Computed values

## BaPd2PAs (P4mm)
GGA-PBEsol results
density of states within about 0.4 eV of the Fermi level: 0.402 states/eV per atom

## intermetallic Ti2GaAl (Pmmm, #47), (110) surface, 9.3 Å film
GGA-PBE results
surface energy: 1.62 J/m2

## cadmium zinc oxide CdZnO2 (Cmmm, #65)
GGA-PBEsol results
density: 6.029 g/cm³
mean distance to the nearest neighbour: 2.014 Å
lattice constant a: 7.891 Å
lattice constant b: 8.699 Å
lattice constant c: 3.367 Å
mean distance from Cd to its 4 nearest neighbours: 2.185 Å

## calcite-type nickel(II) carbonate, substitutional Co on the Ni site (Co_Ni), 1 in 8
r2SCAN+rVV10 results
net spin moment of the cell: 1 μB
largest spin moment on one atom: 2.696 μB

## GaAl3B2N6 (Cm, #8)
DFT-LDA results
remark: doubtful: it includes the strain energy of another functional's geometry
energy of formation: -1.10 eV/atom

## B5N2P3 (Imm2), (010) surface, 22.2 Å film
GGA-PBE results
mean distance to the nearest neighbour: 1.709 Å
distance between the film's outermost nuclei: 21.05 Å
shortest distance between two atoms: 1.512 Å

## 3R-WS2 (R3m), sheet, 4 layers
HSE06@PBE results
remark: doubtful
ionization energy: 5.09 eV
expt.: WS2 (R3m): ionisation energy 5.74 eV (film, 1 layer)

## CsCl-type CoSi (Pm-3m), (110) surface, 11.7 Å film
vdW-DF results
work function: 4.74 eV
expt.: CoSi (P213): work function 4.87 eV (polycrystal)

## B2 LuAu
WC results
density of states within about 0.4 eV of the Fermi level: 0.521 states/eV per atom

## Ge2SiC (P3m1), (11-20) surface, 5.2 Å film
GGA-PBEsol results
remark: doubtful
density of states within about 0.2 eV of the Fermi level: 0.198 states/eV per atom

## zirconium niobium carbide ZrNb3C4 (R-3m, #166)
GGA-PBE results
density of states within about 0.4 eV of the Fermi level: 0.333 states/eV per atom

## Rb2N2O3Se2S (Pm, #6)
AM05 results
remark: doubtful
hole mass (harmonic mean over directions): 2.552 m_e

## CdMnBr2Cl2, 2D sheet
GGA-PBEsol results
net moment: 0.83 μB/atom

## Be (P63/mmc), (11-20) surface, 13.6 Å film
GGA-PBEsol results
work function: 3.95 eV
expt.: Be (P63/mmc): work function 4.98 eV

## löllingite (iron diarsenide), neutral Fe vacancy (V_Fe), 24-atom cell, As-rich
PET-OMat-S (machine-learned potential) results
defect formation energy: 1.25 eV

## Al4GeO8 (C2/m, #12), (001) surface, 22.9 Å film
r2SCAN meta-GGA results
electron affinity: 4.39 eV

## rock salt magnesium sulphide, (001) surface, 12.9 Å film
DFT-LDA results
ionization energy: 5.87 eV

## tungsten molybdenum selenide WMoSe4 (C2/m, #12), 2D sheet, 1 layer
r2SCAN+D3(BJ) results
energy of formation: -0.60 eV/atom

## Ti3Co2NiSiGe2 (Pm, #6)
vdW-DF-cx results
density of states within about 0.4 eV of the Fermi level: 0.790 states/eV per atom

## cubic zinc sulphide, (110) surface, 9.5 Å film
DFT-LDA results
remark: doubtful: it includes the strain energy of another functional's geometry
surface energy: 0.76 J/m2

## barium strontium sulfide Ba3SrS4 (Pm-3m, #221), substitutional Rb on the Sr site (Rb_Sr), 1 in 4
rSCAN results
computed widest gap near the Fermi level: 2.687 eV
computed gap between filled and empty levels: 0.000 eV

## titanium platinum nickel germanide Ti3Pt2NiGe3 (I-4m2, #119), (100) surface, 4.1 Å film
GGA-PBE results
mean distance to the nearest neighbour: 2.461 Å
distance between the film's outermost nuclei: 2.999 Å
shortest distance between two atoms: 2.269 Å

## intermetallic AuCu3Sn4 (C2/m, #12), substitutional Li on the Au site (Li_Au), 1 in 4
DFT-LDA results
density of states within about 0.4 eV of the Fermi level: 0.342 states/eV per atom

## cesium rubidium chloride CsRb3Cl4 (Im-3m, #229)
GGA-PBEsol results
bulk modulus: 20 GPa